InGaMgO4 in R3m, neutral Mg interstitial, 28-atom cell, from the pure elements by r2SCAN meta-GGA (remark: doubtful: it includes the strain energy of another functional's geometry) → defect formation energy 2.75 eV
AlGa5N6(10-10) surface in P31m, 9.6 Å thick by DFT (PBE) → VBM depth below vacuum 5.89 eV
CsKB6H6 in F-43m by DFT (PBE) (remark: doubtful: it includes the strain energy of another functional's geometry) → alloy formation enthalpy from the Fm-3m parent compounds KB3H3 and CsB3H3 8.578 meV/atom
TiMoS4 in P-6m2, neutral antisite molybdenum on the titanium sublattice (MoTi), supercell of 24 atoms by optB88-vdW → density of states N(E) averaged over approximately EF ± 0.4 eV 0.342 states/eV per atom
ReWS4 in Pm, two-dimensional crystal, 1 monolayer by PBE+D3(BJ) → cleavage energy Ecl 0.58 J/m^2
GaAlNAs in P3m1 by DFT (PBE) (remark: doubtful: it includes the strain energy of another functional's geometry) → formation enthalpy -0.25 eV/atom
Co2Ni3Si10 in C2/m, iron at the nickel position (FeNi) (site 2 of 2), 1 in every 6 substituted by DFT (PBE) → energy of substitution -0.15 eV
Ga4Te2SeS in P3m1, germanium at the gallium position (GeGa) (site 1 of 4), 1 in every 16 substituted by DFT-LDA (remark: doubtful: the moment doesn't fit the electron count, so bands are partly filled on this k-mesh) → computed energy separation between the highest filled and lowest empty states 0.000 eV
wolframite InTaO4(010) surface in P2/c, 5.8 Å thick by PW91 → VBM depth below vacuum 7.18 eV
ZrNb2CN2 in I4/mmm, neutral Nb vacancy, 30-atom cell by DFT (PBE) → density of states N(E) averaged over approximately EF ± 0.4 eV 0.337 states/eV per atom
rhombohedral GaF3, mercury at the gallium position (HgGa), 1 in every 8 substituted by r2SCAN meta-GGA → total spin moment per cell 1 Bohr magnetons, maximum local spin moment 0.318 Bohr magnetons
CaHfO2F2 in R3m by HSE06@PBE → computed bandgap energy 6.42 eV
RuO2 in P42/mnm, (001) surface, 6.2 Å film by DFT (PBE) → density of states N(E) averaged over approximately EF ± 0.2 eV 0.576 states/eV per atom
Mo4Re(100) surface in C2/m, 12.7 Å thick by MACE-MPA-0 (machine-learned potential) → γ_surf 2.96 J/m^2
RuPd2NiGe2 in P-4m2 by DFT-LDA (remark: doubtful: it includes the strain energy of another functional's geometry) → formation enthalpy -0.26 eV/atom
Co5Os in R32 by PET-OMat-S (machine-learned potential) → atomic volume 11.2 A^3/atom
InAl2As2Sb(100) surface in Imm2, 8.4 Å thick by DFT (PBEsol) → computed bandgap energy 0.89 eV
zinc-blende BP(110) surface, 6.4 Å thick by DFT-LDA → VBM depth below vacuum 5.92 eV
WS2, neutral sulfur vacancy (VS) in a sheet, supercell of 36 atoms by DFT (PBE) → thickness t measured between outermost atomic centres 3.264 Å, average displacement of first-nearest-neighbor atoms away from the defect site -0.021 Å, maximum host-atom displacement Δr_max 0.094 Å
CSi3(11-20) surface in P3m1, 6.7 Å thick by DFT-LDA (remark: doubtful: it includes the strain energy of another functional's geometry) → γ_surf 0.93 J/m^2
anatase HfO2 by MACE-MPA-0 (machine-learned potential) → atomic volume 14.2 A^3/atom; vs measured: HfO2 (P21/c): volume 11.53 Å³/atom (diffraction)
K3Au3Sb2 in R-3m by DFT (PBE) → atomic volume 31.9 A^3/atom; vs measured: volume 29.83 Å³/atom (diffraction)
cubic ZrOS(001) surface, 11.4 Å thick by HSE06 hybrid DFT → computed lowest direct band-gap energy E_dir 2.951 eV
3C-AlN(110) surface, 9.3 Å thick by r2SCAN meta-GGA → VBM depth below vacuum 5.90 eV; vs measured: AlN (P63mc): ionisation energy 9.5 eV (air-exposed epitaxial film, unchanged after sputter and anneal, synchrotron ARUPS)